Calculated properties

We ran r2SCAN+rVV10 on HgInPSe in R3m and found that its pressure coefficient of the highest-frequency mode is 7.5 cm-1/GPa, its γi of the highest-frequency mode is 1.51, its smallest Gruneisen parameter of phonon modes at 50 cm-1 and above is 1.1 and its volumetric elastic modulus is 61 GPa. When orthorhombic YIrSi in Pnma, no. 62 is calculated with r2SCAN, the pressure coefficient of the highest-frequency mode is 3.3 cm-1/GPa, the γi of the highest-frequency mode is 1.40, the smallest Gruneisen parameter of phonon modes at 50 cm-1 and above is 1.34 and the volumetric elastic modulus is 151 GPa. When tetragonal RhTaO4 in I41md, no. 109 is calculated with r2SCAN, the pressure coefficient of the highest-frequency mode is 4.4 cm-1/GPa, the γi of the highest-frequency mode is 1.31, the smallest Gruneisen parameter of phonon modes at 50 cm-1 and above is -8.1 and the volumetric elastic modulus is 250 GPa. When cubic Y4RuCd in F-43m, no. 216 is calculated with r2SCAN, the pressure coefficient of the highest-frequency mode is 4.7 cm-1/GPa, the γi of the highest-frequency mode is 1.56, the smallest Gruneisen parameter of phonon modes at 50 cm-1 and above is 0.3 and the volumetric elastic modulus is 61 GPa. When gaspéite (NiCO3) is calculated with r2SCAN+U, the pressure coefficient of the highest-frequency mode is 4.5 cm-1/GPa, the γi of the highest-frequency mode is 0.43, the smallest Gruneisen parameter of phonon modes at 50 cm-1 and above is -0.04 and the volumetric elastic modulus is 139 GPa. In experiments on it, the bulk modulus is 131 GPa. When rhombohedral SrZrN2 in R-3m, no. 166 is calculated with r2SCAN, the pressure coefficient of the highest-frequency mode is 4.2 cm-1/GPa, the γi of the highest-frequency mode is 1.13, the smallest Gruneisen parameter of phonon modes at 50 cm-1 and above is 0.97 and the volumetric elastic modulus is 162 GPa. When CaPtSn in Pnma is calculated with r2SCAN, the pressure coefficient of the highest-frequency mode is 4.2 cm-1/GPa, the γi of the highest-frequency mode is 1.74, the smallest Gruneisen parameter of phonon modes at 50 cm-1 and above is 0.8 and the volumetric elastic modulus is 87 GPa. When orthorhombic Cs3FeS3 in Cmce, no. 64 is calculated with r2SCAN+rVV10, the pressure coefficient of the highest-frequency mode is 10.1 cm-1/GPa, the γi of the highest-frequency mode is 0.58, the smallest Gruneisen parameter of phonon modes at 50 cm-1 and above is 0.1 and the volumetric elastic modulus is 21 GPa. When Sc2InS4 in Fd-3m is calculated with r2SCAN (remark: In frozen waves, with the same functional and other k-points, the mode nearest to the one at 144 cm⁻¹ lies at 156, so that frequency is doubtful), the pressure coefficient of the highest-frequency mode is 11.2 cm-1/GPa, the γi of the highest-frequency mode is 1.97, the smallest Gruneisen parameter of phonon modes at 50 cm-1 and above is 0.2 and the volumetric elastic modulus is 58 GPa. We ran r2SCAN on cubic Ti6Ga2O in Fm-3m, no. 225 and found that its pressure coefficient of the highest-frequency mode is 6.7 cm-1/GPa, its γi of the highest-frequency mode is 1.97, its smallest Gruneisen parameter of phonon modes at 50 cm-1 and above is 0.8 and its volumetric elastic modulus is 146 GPa. When tetragonal SrRu2P2 in I4/mmm, no. 139 is calculated with r2SCAN, the pressure coefficient of the highest-frequency mode is 3.0 cm-1/GPa, the γi of the highest-frequency mode is 0.64, the smallest Gruneisen parameter of phonon modes at 50 cm-1 and above is 0.42 and the volumetric elastic modulus is 83 GPa. We ran r2SCAN+rVV10 on monoclinic Sb4Se3S3 in P21/m, no. 11 and found that its pressure coefficient of the highest-frequency mode is -3.4 cm-1/GPa, its γi of the highest-frequency mode is -0.26, its smallest Gruneisen parameter of phonon modes at 50 cm-1 and above is -0.32 and its volumetric elastic modulus is 24 GPa. We ran r2SCAN on pyrochlore-type In2Si2O7 and found that its pressure coefficient of the highest-frequency mode is 4.5 cm-1/GPa, its γi of the highest-frequency mode is 1.40, its smallest Gruneisen parameter of phonon modes at 50 cm-1 and above is 0.6 and its volumetric elastic modulus is 263 GPa. We ran r2SCAN on orthorhombic CaNb2O6 in Pbcn, no. 60 and found that its pressure coefficient of the highest-frequency mode is 4.0 cm-1/GPa, its γi of the highest-frequency mode is 0.44 and its volumetric elastic modulus is 100 GPa. We ran r2SCAN on rhombohedral BiScS3 in R3c, no. 161 and found that its pressure coefficient of the highest-frequency mode is 6.6 cm-1/GPa, its γi of the highest-frequency mode is 1.20, its smallest Gruneisen parameter of phonon modes at 50 cm-1 and above is -0.08 and its volumetric elastic modulus is 62 GPa. When rocksalt YN in Fm-3m, no. 225 is calculated with r2SCAN, the pressure coefficient of the highest-frequency mode is 4.0 cm-1/GPa, the γi of the highest-frequency mode is 3.56, the smallest Gruneisen parameter of phonon modes at 50 cm-1 and above is 3.56 and the volumetric elastic modulus is 170 GPa. We ran r2SCAN+U on NiV2Te2O10 in P-1 and found that its pressure coefficient of the highest-frequency mode is -4.7 cm-1/GPa, its γi of the highest-frequency mode is -0.34, its smallest Gruneisen parameter of phonon modes at 50 cm-1 and above is -0.39 and its volumetric elastic modulus is 65 GPa. When rhombohedral TeO3 in R-3c, no. 167 is calculated with r2SCAN, the pressure coefficient of the highest-frequency mode is 4.0 cm-1/GPa, the γi of the highest-frequency mode is 0.50, the smallest Gruneisen parameter of phonon modes at 50 cm-1 and above is 0.19 and the volumetric elastic modulus is 104 GPa. When monoclinic Mg5Al7O16 in P2/m, no. 10 is calculated with r2SCAN (remark: In frozen waves, with the same functional and other k-points, the mode nearest to the one at 146 cm⁻¹ lies at 166, so that frequency is doubtful), the pressure coefficient of the highest-frequency mode is 4.7 cm-1/GPa, the γi of the highest-frequency mode is 1.16, the smallest Gruneisen parameter of phonon modes at 50 cm-1 and above is -0.67 and the volumetric elastic modulus is 188 GPa. When tetragonal Ce2O2Te in I4/mmm, no. 139 is calculated with r2SCAN, the pressure coefficient of the highest-frequency mode is 5.4 cm-1/GPa, the γi of the highest-frequency mode is 0.89, the smallest Gruneisen parameter of phonon modes at 50 cm-1 and above is 0.4 and the volumetric elastic modulus is 69 GPa. When rhombohedral SnTe is calculated with r2SCAN+rVV10, the pressure coefficient of the highest-frequency mode is -15.8 cm-1/GPa, the γi of the highest-frequency mode is -9.20, the smallest Gruneisen parameter of phonon modes at 50 cm-1 and above is -9.2 and the volumetric elastic modulus is 36 GPa. Experiment gives SnTe (Fm-3m) a bulk modulus of 37.8 GPa (isotropic average of measured elastic constants). We ran r2SCAN on Ir3Ge7-type Mo3Sb7 and found that its pressure coefficient of the highest-frequency mode is 4.2 cm-1/GPa, its γi of the highest-frequency mode is 2.03, its smallest Gruneisen parameter of phonon modes at 50 cm-1 and above is -0.1 and its volumetric elastic modulus is 115 GPa. When it is measured, the bulk modulus is 112 GPa (cubic, single crystal, 300 K, inelastic x-ray scattering group velocities). We ran r2SCAN on orthorhombic SrYCuSe2S in Cmcm, no. 63 and found that its pressure coefficient of the highest-frequency mode is 7.0 cm-1/GPa, its γi of the highest-frequency mode is 1.38, its smallest Gruneisen parameter of phonon modes at 50 cm-1 and above is 0.79 and its volumetric elastic modulus is 57 GPa. When cubic Mg6In2N in Fm-3m, no. 225 is calculated with r2SCAN, the pressure coefficient of the highest-frequency mode is 9.9 cm-1/GPa, the γi of the highest-frequency mode is 1.23, the smallest Gruneisen parameter of phonon modes at 50 cm-1 and above is 1.2 and the volumetric elastic modulus is 55 GPa.